stibivanite (Sb2VO5) (C2/c), spins alternating (001) planes; vdW-DF; net spin moment: 0.0 μB/atom
Co5Ge3 (No. 65); GAM; net spin moment: 0.2 μB/atom
MnCo3 (P63/mmc); GAM; net spin moment: 2.3 μB/atom; vs observed: Co0.75Mn0.25 (alloy, Fm-3m): saturation moment per atom = 0.5 μB (magnetisation)
Mg2FeO4 (Cmmm), spins parallel; LDA; net spin moment: 0.3 μB/atom
Ni4Co (No. 87); HSE06; net spin moment: 1.1 μB/atom
LiAuMn (No. 107), parallel (FM) spin order; BLYP; net spin moment: 1.3 μB/atom
FePd3 (Pmmn), spins up-up-down-down; WC; net spin moment: 0.0 μB/atom; vs observed: FePd3 (Cu3Au type, Pm-3m): saturation moment per atom = 1 μB (approximate value)
VTe2 (P63mc), at 2 GPa; rev-vdW-DF2 (remark: doubtful); net spin moment: 0.2 μB/atom
Fe2TeS6 (No. 136), at 15 GPa; rSCAN; net spin moment: 0.4 μB/atom
FeNaRb2Br6 (No. 225), in the unit cell of Cs2NaFeBr6; mBEEF; net spin moment: 0.5 μB/atom
Ga2MnPO8 (No. 65); LDA; net spin moment: 0.2 μB/atom
FeMnYSi2 (No. 22), at 3 GPa; PBEsol; net spin moment: 0.5 μB/atom
Cd5TiSc4 (No. 123), +1% isotropic strain within the (110) plane; PBEsol; net spin moment: 0.1 μB/atom
Ni3Fe5 (No. 139); PBEsol+SOC; net spin moment: 1.9 μB/atom; vs observed: Fe0.625Ni0.375 (alloy): saturation moment per atom = 1.914 μB (2 K, mean moment, mainly fcc)
Co3Ru5 (No. 229); PBEsol (remark: doubtful); net spin moment: 0.4 μB/atom
PtNi6Cu (P4/mmm); LDA; net spin moment: 0.4 μB/atom
CoPtFeMn (No. 44), -1.2% uniaxial deformation along [100]; r²SCAN; net spin moment: 0.0 μB/atom
CrPt6Tl (P4/mmm); OFR2; net spin moment: 0.3 μB/atom
CuSnO3 (R-3); LDA; net spin moment: 0.2 μB/atom
BiCeTe (No. 129), in the unit cell of LaBiTe; PBEsol+U+SOC; net spin moment: 0.2 μB/atom
VNbI6 (No. 162); rev-vdW-DF2; net spin moment: 0.3 μB/atom
PtCr2WC (No. 123); LDA; net spin moment: 0.0 μB/atom
VMo2S6 (No. 12); HSE06 (remark: doubtful: the run may have ended in a false, metastable or unconverged electronic or spin state); net spin moment: 0.0 μB/atom
Pd3Mn2Ge (No. 164), at 6 GPa; r²SCAN; net spin moment: 1.5 μB/atom
Ti17O47 (No. 10); LDA; net spin moment: 0.0 μB/atom
Mn2Gd2O7 (No. 12), -2.4% uniaxial deformation along [100]; HSE06; net spin moment: 1.8 μB/atom
InPt2Cr (No. 123), +2.4% isotropic strain within the (001) plane; SCAN; net spin moment: 0.0 μB/atom
Ru2MnMg (No. 166), -1.5% isotropic strain within the (0001) plane; HSE06; net spin moment: 0.3 μB/atom
L10 FePt; PBEsol+SOC (remark: not the ground state); net spin moment: 0.0 μB/atom; vs observed: net moment = 1.7 μB/atom
Au5Mo (No. 189); optB88-vdW; net spin moment: 0.2 μB/atom
VZr2N3 (No. 71), -0.5% uniaxial deformation along [100]; LDA; net spin moment: 0.2 μB/atom
SmO2 (No. 12); HSE06; net spin moment: 1.7 μB/atom